GGA-PBEsol gives ordered Hf0.5Zr0.5O2 (001) [P21/c] (10.7 Å thick film) an EA of 3.0 eV.
GGA-PBEsol gives BaBiSr (100) [I4/mmm] (7.6 Å thick film) an avg. NN distance rNN of 3.455 Å, a vertical distance between the film's topmost and bottommost nuclei of 6.786 Å and a closest atom–atom distance of 3.255 Å.
LDA gives the (100) surface of θ-Al2Cu [I4/mcm] (12.0 Å film) an average DOS within approximately ±0.2 eV of the Fermi level of 0.378 states/eV per atom.
In experiments on Al2O3 (C2/m), the volume is 9.37 Å³/atom (diffraction). SevenNet-0 (machine-learned potential) gives theta-Al2O3 an average volume per atom of 10 Å3/atom.
PET-OMAD-S+D3(BJ) (machine-learned potential) gives ordered AlAs0.25Sb0.75 [P-43m] an average volume per atom of 27 Å3/atom.
PET-OMAD-S+D3(BJ) (machine-learned potential) predicts that Bi2S3Sb2Se3 [Cm] has an average volume per atom of 24 Å3/atom.
revPBE predicts that FeB-type HfSi (001) [Pnma] (5.2 Å thick film) has an average DOS within approximately ±0.2 eV of the Fermi level of 0.903 states/eV per atom.
PW91 predicts that the (110) surface of rock-salt TiN [Fm-3m] (7.4 Å film) (remark: doubtful: it includes the strain energy of another functional's geometry) has a surface energy per unit area of 2.9 J m-2.